{"compound": "Mg5PbSSe5", "space_group": "#146", "method": "PBEsol", "unit-cell parameter a [Å]": 7.501, "lattice constant c [Å]": 19.96, "density [g/cm³]": 3.870, "average nearest-neighbor distance [Å]": 2.561}
{"compound": "C6H18AlCl3N2", "space_group": "#62", "system": "ε_[100] = +2%, uniaxial", "method": "HSE06+D3", "unit-cell parameter a [Å]": 9.625, "b [Å]": 9.808, "lattice constant c [Å]": 12.76, "density [g/cm³]": 1.387, "average nearest-neighbor distance [Å]": 1.259, "smallest first-neighbour distance of aluminum [Å]": 2.167, "experiment": "C6H18AlCl3N2 (Pnma): a = 9.645, b = 9.994, c = 12.918 Å (203 K, diffraction, on the paper's own axes)"}
{"compound": "C5RuSe5", "space_group": "C2/c", "system": "at 2 GPa", "method": "r2SCAN+rVV10", "unit-cell parameter a [Å]": 12.69, "b [Å]": 7.466, "lattice constant c [Å]": 11.34, "density [g/cm³]": 3.830, "average nearest-neighbor distance [Å]": 1.702, "smallest first-neighbour distance of selenium [Å]": 1.673}
{"compound": "K2Li2P2Sr", "space_group": "#166", "method": "r²SCAN", "unit-cell parameter a [Å]": 4.503, "lattice constant c [Å]": 35.55, "density [g/cm³]": 1.929, "average nearest-neighbor distance [Å]": 2.872, "smallest first-neighbour distance of potassium [Å]": 3.246, "largest K–ligand distance in the first coordination shell [Å]": 3.260}
{"compound": "AgHf3Mn2", "space_group": "#123", "system": "at 15 gigapascals", "method": "r²SCAN", "unit-cell parameter a [Å]": 3.076, "lattice constant c [Å]": 9.845, "density [g/cm³]": 13.43, "average nearest-neighbor distance [Å]": 2.662, "smallest first-neighbour distance of hafnium [Å]": 2.594, "largest Hf–ligand distance in the first coordination shell [Å]": 3.076}
{"compound": "LiMnPd2", "space_group": "#225", "method": "PBEsol", "unit-cell parameter a [Å]": 6.012, "density [g/cm³]": 8.399, "average nearest-neighbor distance [Å]": 2.603}
{"compound": "AlB2N3", "space_group": "#164", "method": "r2SCAN+D3(BJ)", "unit-cell parameter a [Å]": 2.709, "lattice constant c [Å]": 20.82, "density [g/cm³]": 2.275, "average nearest-neighbor distance [Å]": 1.586}
{"compound": "Ti2InN", "space_group": "R3m", "method": "r²SCAN", "unit-cell parameter a [Å]": 3.064, "lattice constant c [Å]": 21.20, "density [g/cm³]": 6.492, "average nearest-neighbor distance [Å]": 2.316, "experiment": "Ti2InN (hexagonal, P63/mmc): density 6.54 g/cm³ (X-ray density)"}
{"compound": "Ge2NiPdPt2", "space_group": "#156", "method": "r²SCAN", "unit-cell parameter a [Å]": 4.009, "lattice constant c [Å]": 6.500, "density [g/cm³]": 12.86, "average nearest-neighbor distance [Å]": 2.453, "smallest first-neighbour distance of nickel [Å]": 2.387, "largest Ni–ligand distance in the first coordination shell [Å]": 2.768}
{"compound": "ZnSbAs", "space_group": "P3m1", "system": "-1.5% biaxial strain in the (0001) plane", "method": "r²SCAN", "unit-cell parameter a [Å]": 3.818, "lattice constant c [Å]": 5.048, "density [g/cm³]": 6.831, "average nearest-neighbor distance [Å]": 2.692, "smallest first-neighbour distance of antimony [Å]": 2.823, "largest Sb–ligand distance in the first coordination shell [Å]": 2.881}
{"compound": "CuAu-I-type MnPt", "method": "PBEsol", "remark": "doubtful: the run may have ended in a false, metastable or unconverged electronic or spin state", "unit-cell parameter a [Å]": 2.742, "lattice constant c [Å]": 3.696, "experiment": "a = 2.827, c = 3.669 Å (diffraction)"}
{"compound": "MoNb3Ta2W6", "space_group": "#71", "system": "at 3 gigapascals", "method": "r²SCAN", "unit-cell parameter a [Å]": 4.527, "b [Å]": 9.058, "lattice constant c [Å]": 9.594, "density [g/cm³]": 15.53, "average nearest-neighbor distance [Å]": 2.759, "smallest first-neighbour distance of niobium [Å]": 2.751}
{"compound": "AgCs3K2Sb2", "space_group": "#166", "system": "(10-10)-plane biaxial strain: -1.2%", "method": "HSE06", "unit-cell parameter a [Å]": 6.314, "lattice constant c [Å]": 29.38, "density [g/cm³]": 4.107, "average nearest-neighbor distance [Å]": 3.332, "smallest first-neighbour distance of cesium [Å]": 3.724, "largest Cs–ligand distance in the first coordination shell [Å]": 4.471}
{"compound": "tetragonal spinel O4V2Zn", "system": "(001)-plane biaxial strain: +1%", "method": "PBEsol", "unit-cell parameter a [Å]": 5.907, "lattice constant c [Å]": 8.293, "density [g/cm³]": 5.309, "average nearest-neighbor distance [Å]": 1.960, "smallest first-neighbour distance of vanadium [Å]": 2.002, "largest V–ligand distance in the first coordination shell [Å]": 2.015, "experiment": "unstrained O4V2Zn (I41/amd): a = 5.953, c = 8.374 Å (1.8 K, neutron powder diffraction); unstrained O4V2Zn (spinel, Fd-3m): density 5.17 g/cm³ (X-ray density)"}
{"compound": "Si2W", "space_group": "#62", "method": "r²SCAN", "unit-cell parameter a [Å]": 6.069, "b [Å]": 3.341, "lattice constant c [Å]": 8.356, "density [g/cm³]": 9.411, "average nearest-neighbor distance [Å]": 2.495, "smallest first-neighbour distance of silicon [Å]": 2.408, "experiment": "Si2W (MoSi2 type (C11b), I4/mmm): density 9.75 g/cm³ (X-ray density)"}
{"compound": "A15 Cr3Pt", "method": "r²SCAN", "unit-cell parameter a [Å]": 4.629, "density [g/cm³]": 11.75, "average nearest-neighbor distance [Å]": 2.383, "smallest first-neighbour distance of chromium [Å]": 2.315, "largest Cr–ligand distance in the first coordination shell [Å]": 2.835, "experiment": "a = 4.706 Å (A15)"}
{"compound": "Cu4Hg5Mn", "space_group": "#123", "system": "(001)-plane biaxial strain: -2.4%", "method": "r²SCAN", "unit-cell parameter a [Å]": 3.064, "lattice constant c [Å]": 17.60, "density [g/cm³]": 13.18, "average nearest-neighbor distance [Å]": 2.779, "smallest first-neighbour distance of mercury [Å]": 2.762, "largest Hg–ligand distance in the first coordination shell [Å]": 3.831}
{"compound": "Ga4MnO8Zn", "space_group": "#216", "system": "(111)-plane biaxial strain: +2%", "method": "r²SCAN", "unit-cell parameter a [Å]": 8.476, "density [g/cm³]": 5.756, "average nearest-neighbor distance [Å]": 2.006, "smallest first-neighbour distance of zinc [Å]": 1.986, "largest Zn–ligand distance in the first coordination shell [Å]": 2.021, "strain perpendicular to the (111) plane [%]": -1.489}
{"compound": "F3H6O3V", "space_group": "#160", "system": "at 6 gigapascals", "method": "PBEsol", "unit-cell parameter a [Å]": 7.058, "lattice constant c [Å]": 7.145, "density [g/cm³]": 2.618, "average nearest-neighbor distance [Å]": 1.189, "smallest first-neighbour distance of hydrogen [Å]": 1.010, "largest H–ligand distance in the first coordination shell [Å]": 1.010}
{"compound": "BGa3N2P2", "space_group": "#156", "method": "r²SCAN", "unit-cell parameter a [Å]": 3.402, "lattice constant c [Å]": 11.32, "density [g/cm³]": 4.535, "average nearest-neighbor distance [Å]": 1.985, "smallest first-neighbour distance of boron [Å]": 1.926, "largest B–ligand distance in the first coordination shell [Å]": 2.024}
{"compound": "ordered FePd2Se0.5S1.5", "space_group": "#8", "method": "r²SCAN", "unit-cell parameter a [Å]": 11.62, "b [Å]": 5.020, "lattice constant c [Å]": 5.763, "density [g/cm³]": 8.056, "average nearest-neighbor distance [Å]": 2.263, "β (conventional cell) [°]": 119.1}
{"compound": "Ca8Pd6CuAg", "space_group": "Fmm2", "system": "-3% biaxial strain in the (100) plane", "method": "r²SCAN", "unit-cell parameter a [Å]": 8.247, "b [Å]": 8.521, "lattice constant c [Å]": 21.14, "density [g/cm³]": 5.056, "average nearest-neighbor distance [Å]": 2.802, "smallest first-neighbour distance of copper [Å]": 2.513}
{"compound": "CMoSiZr", "space_group": "#160", "system": "at 3 gigapascals", "method": "r²SCAN", "unit-cell parameter a [Å]": 3.251, "lattice constant c [Å]": 18.77, "density [g/cm³]": 6.590, "average nearest-neighbor distance [Å]": 2.293, "mean bond length between the Zr site and its 3 nearest neighbours [Å]": 2.275}
{"compound": "Zr3NbAl2C2", "space_group": "P-3m1", "method": "PBEsol", "unit-cell parameter a [Å]": 3.245, "lattice constant c [Å]": 28.62, "density [g/cm³]": 5.658, "average nearest-neighbor distance [Å]": 2.427}